{"formula": "Hf3Nb2N5", "sg": "R-3m", "case": "at 6 GPa", "xc": "DFT-LDA", "volume per atom [Å³/atom]": 10.6}
{"formula": "diamond cubic Si", "xc": "PET-MAD-S 1.6 (machine-learned potential)", "volume per atom [Å³/atom]": 20.2, "measured": "volume 20.02 Å³/atom (300 K, diffraction)"}
{"formula": "Hg2ZnTe3", "sg": "#44", "case": "-2.25% strain applied along the [100] axis", "xc": "r²SCAN", "volume per atom [Å³/atom]": 32.7}
{"formula": "fcc Ag", "xc": "GGA-PBEsol", "volume per atom [Å³/atom]": 16.7, "measured": "volume 17.05 Å³/atom (293 K, diffraction)"}
{"formula": "TaSbO5", "sg": "#51", "xc": "MACE-MPA-0 (machine-learned potential)", "volume per atom [Å³/atom]": 14.3}
{"formula": "GaAlAsSb", "sg": "#156", "case": "at a pressure of 0.5 GPa", "xc": "rSCAN", "volume per atom [Å³/atom]": 25.6}
{"formula": "Y2CO", "sg": "R-3m", "xc": "GGA-PBEsol", "volume per atom [Å³/atom]": 14.9}
{"formula": "SiGe3O8", "sg": "#5", "case": "+3% strain applied along the [100] axis", "xc": "r²SCAN", "volume per atom [Å³/atom]": 14.8}
{"formula": "MgTaO3", "sg": "#221", "xc": "GGA-PBE", "volume per atom [Å³/atom]": 12.7}
{"formula": "Ba2FeTaO6", "sg": "#123", "xc": "GGA-PBE", "remark": "not the ground state", "volume per atom [Å³/atom]": 13.8}
{"formula": "W3MoSi8", "sg": "C2/m", "case": "at 5 GPa", "xc": "GGA-PBE", "volume per atom [Å³/atom]": 13.4}
{"formula": "Hg2Ge2N3Cl3", "sg": "#146", "xc": "GGA-PBEsol", "volume per atom [Å³/atom]": 17.0}
{"formula": "Pd2SnGe", "sg": "#31", "xc": "PET-OMat-S (machine-learned potential)", "volume per atom [Å³/atom]": 18.2}
{"formula": "pyrophanite (MnTiO3)", "case": "under biaxial strain of -3% in the (0001) plane", "xc": "GGA-PBEsol", "volume per atom [Å³/atom]": 10.1, "measured": "unstrained MnTiO3 (R-3): volume 10.89 Å³/atom (diffraction)"}
{"formula": "SnGeSi6", "sg": "#111", "case": "at a pressure of 6 GPa", "xc": "DFT-LDA", "volume per atom [Å³/atom]": 20.2}
{"formula": "ScCu2GaO4", "sg": "P-3m1", "case": "at 12 GPa", "xc": "GGA-PBE", "volume per atom [Å³/atom]": 11.4}